First-principles data

Y₂Ag₃Sn (space group Fmmm) was studied in r²SCAN, where its volume per atom equals 22.9 Å³/atom.

Within r²SCAN, Sc2Pt9Ag (space group P4/mmm) is found to have a volume per atom of 15.7 Å³/atom.

Within r²SCAN, InRuSbO6 (space group P42nm) is found to have a volume per atom of 11.7 Å³/atom.

When AgF (Fm-3m) is measured, the volume is 14.89 Å³/atom (diffraction). AgF (space group Cmcm) was studied in r²SCAN, where its volume per atom equals 14.1 Å³/atom.

Within r²SCAN, FeCoRh₂ (space group I4̄m2) is found to have a volume per atom of 13.0 Å³/atom.

Within r²SCAN, LiLaNiP₂ (space group P4/nmm) is found to have a volume per atom of 16.9 Å³/atom.

VMoP₂ (space group Imm2) was studied in r²SCAN, where its volume per atom equals 13.8 Å³/atom.

Within r2SCAN+U, Ca₂LaMn₂O₇ (space group Cmcm) is found to have a volume per atom of 11.9 Å³/atom.

LiAlBr₄ (space group P4̄2c) was studied in r2SCAN+rVV10, where its volume per atom equals 29.8 Å³/atom.

Within r²SCAN, CaFe4As12 (space group Im-3) is found to have a volume per atom of 16.9 Å³/atom.

RbZnNpTe3 (space group Cmcm) was studied in r2SCAN+rVV10, where its volume per atom equals 35.1 Å³/atom.

Within r²SCAN, YSc2S4 (space group Cmcm) is found to have a volume per atom of 20.3 Å³/atom.